DFT-LDA run on monoclinic Ta2WHfSi4 [Pm] finished: volume = 15 Å³ per atom
vdW-DF-cx run on monoclinic NaSbBr2Cl2 [Pm] finished: calculated band gap = 1.8 eV
DFT-LDA run on hexagonal InGaLu2O6 [P-6m2] finished: volume = 12 Å³ per atom
PW91 run on orthorhombic NiPdPtFe [Pmmm], +2% [001] uniaxial strain finished: net moment = 1.2 μB per atom
DFT (PBE) run on tetragonal Mg4SeTe3 [I-42m] finished: calculated band gap = 2.3 eV
DFT (PBEsol) run on 2H-CuInO2 [P63/mmc], +1% uniaxial strain along [0001] finished: volume = 14 Å³ per atom [experiment: unstrained CuInO2 (R-3m): volume 13.60 Å³/atom (diffraction)]
DFT (PBEsol) run on monoclinic Li5SbO5 [C2/m], -1.5% [001] uniaxial strain finished: calculated smallest direct gap = 3.396 eV
HSEsol run on monoclinic Sc2GeTiO7 [Cm], lattice fixed to that of Sc2GeSiO7 finished: calculated band gap = 6.0 eV
r2SCAN+rVV10 run on orthorhombic germanium selenide [Pnma], lattice fixed to that of GeS finished: shear modulus (Hill average) = 31.35 GPa, Young's modulus (Hill average) = 78.40 GPa, Poisson's ratio (Hill average) = 0.251
DFT (PBE) run on rhombohedral Ga2Sc2YN5 [R-3m], lattice fixed to that of YSc2In2N5 finished: mean distance to the nearest neighbour = 2.320 Å, mean distance from the Ga site to its 6 nearest neighbours = 2.297 Å
WC run on rhombohedral bismuth ferrite [R3c], under biaxial strain of +3.6% in the (0001) plane, other dimensions fixed finished: net moment = 0.0 μB per atom [experiment: BiFeO3 (perovskite): saturation moment per atom 0.01 μB (in a saturating field, 5 K, weak ferromagnetism of canted antiferromagnet, epitaxial film, SQUID magnetometry)]
PET-MAD-S 1.6 (machine-learned potential) run on PtGe2 [Pnnm], -1% biaxial strain in the (001) plane finished: volume = 18 Å³ per atom [experiment: unstrained PtGe2 (Pnnm): volume 17.39 Å³/atom (diffraction)]
PBEsol+SOC run on PbSi [F-43m] (remark: doubtful) finished: density of states within about 0.2 eV of the Fermi level = 0.119 states/eV per atom
GFN1-xTB (tight binding) run on wurtzite GaN [P63mc], +1.5% biaxial strain in the (11-20) plane finished: volume = 13 Å³ per atom [experiment: unstrained GaN (P63mc): volume 11.52 Å³/atom (diffraction)]
revPBE run on hexagonal Sc5Lu3Se [P-62m] (remark: doubtful: it includes the strain energy of another functional's geometry) finished: energy of formation = -0.3 eV per atom
DFT (PBE) run on rhombohedral Al2YLaO6 [R32] finished: energy of formation = -3.3 eV per atom
SCAN run on monoclinic Sn2ZnGeO4 [Cm], P = 4 GPa finished: hole mass (harmonic mean over directions) = 1.966 m_e
DFT (PBE) run on beta-silver telluride [P21/c] finished: lattice constant a = 8.016 Å, lattice constant b = 4.530 Å, lattice constant c = 9.125 Å, density = 8.105 g/cm³, mean distance to the nearest neighbour = 2.880 Å, β of the conventional cell = 121.9 ° [experiment: a = 8.162, b = 4.467, c = 8.973 Å (monoclinic beta phase, P21/c setting, on the paper's own axes), density 8.35 g/cm³ (hessite, orthorhombic, calculated from X-ray cell)]
DFT (PBE) run on trigonal TaSi5C5Sn [P3], +3% [11-20] uniaxial strain finished: density of states within about 0.4 eV of the Fermi level = 0.231 states/eV per atom, energy relative to the unstrained cell = 6.627 meV/atom, uniaxial stress, positive in tension = 5.722 GPa
DFT (PBEsol) run on tetragonal ZrAl2BaO6 [I-42m] finished: calculated band gap = 3.0 eV
EAM (force field) run on NiPtAg2Cu4 [P4/mmm], -2.4% biaxial strain in the (001) plane finished: energy relative to the unstrained cell = 2.253 meV/atom, mean in-plane stress, positive in tension = -0.878 GPa
DFT (PBEsol) run on InAl5N5Sb [P3m1] (remark: doubtful) finished: density of states within about 0.4 eV of the Fermi level = 0.135 states/eV per atom
rev-vdW-DF2 run on rhombohedral gallium antimonide [R-3m] finished: calculated band gap = 0.0 eV [experiment: GaSb (zincblende, F-43m): band gap 0.75 eV (300 K)]
GFN1-xTB (tight binding) run on hexagonal AlB5N6 [P-62m] finished: volume = 10 Å³ per atom